Calculated properties

SnGe2SiSe8 (P-4)
functional: HSE06
computed minimum direct energy gap: 2.692 eV
directionally averaged hole effective mass (harmonic mean): 0.548 m0

monoclinic ordered LiSn₀.₅Ge₀.₅Se₁.₅S₀.₅ (No. 8), (100)-plane biaxial strain: +1.6%
functional: PBEsol
computed minimum direct energy gap: 1.498 eV

orthorhombic AlSBr (No. 31)
functional: HISS
computed minimum direct energy gap: 4.293 eV

rhombohedral B₇N₂P₄As (No. 160)
functional: r²SCAN+rVV10
computed minimum direct energy gap: 0.713 eV

monoclinic Al₃BN₂As₂ (No. 8)
functional: HSE03
computed minimum direct energy gap: 0.471 eV

rhombohedral Cd₇Se₃Te₄ (No. 160)
functional: vdW-DF-cx
computed minimum direct energy gap: 0.210 eV

orthorhombic ordered Hg₀.₄Zn₀.₆S₀.₄Te₀.₆ (No. 44), uniaxial strain ∥ [100]: -1%
functional: HSE06
computed minimum direct energy gap: 0.643 eV
strain energy: 0.525 meV per atom
axial stress under uniaxial loading (tensile positive): -0.616 GPa

open-framework Si (Si24), uniaxial strain ∥ [010]: +0.8%
functional: HSE06
computed minimum direct energy gap: 1.126 eV
strain energy: 0.827 meV per atom
axial stress under uniaxial loading (tensile positive): 1.527 GPa
experimental value: unstrained Si (Cmcm): smallest direct gap = 1.51 eV (single crystal, optical absorption)

trigonal InGa₂Al₃As₆ (No. 156), at the lattice parameters of InGa₂Al₃P₆
functional: HSE06
computed minimum direct energy gap: 1.573 eV

trigonal Ge₃SeTe₂ (No. 156), (0001)-plane biaxial strain: +1.2%
functional: HSE06
computed minimum direct energy gap: 0.968 eV
strain energy: 2.218 meV per atom
avg. in-plane stress (+ = tension): 1.137 GPa

tetragonal ordered Sn₀.₇₅Ge₀.₂₅O₂ (No. 115), (110)-plane biaxial strain: +2%
functional: r²SCAN+D3(BJ)-ATM
computed minimum direct energy gap: 2.025 eV

ScIn2N3 (P3m1), -1% biaxial strain in the (0001) plane
functional: DD-RSH-CAM
computed minimum direct energy gap: 1.630 eV

CuAu-ordered Ga₀.₅Al₀.₅N, +1.12% shear deformation between [100] and [001]
functional: mTASK
computed minimum direct energy gap: 4.063 eV

ScAl2N3 (P-6m2), -0.75% uniaxial strain along [1-100]
functional: MGGAC
computed minimum direct energy gap: 3.509 eV

SnSiO4 (Cmmm), at 15 GPa
functional: GW (G0W0 from HSE06)
computed minimum direct energy gap: 5.931 eV

Al3BN4 (P-43m), +0.5% biaxial strain in the (110) plane
functional: MS0
computed minimum direct energy gap: 3.965 eV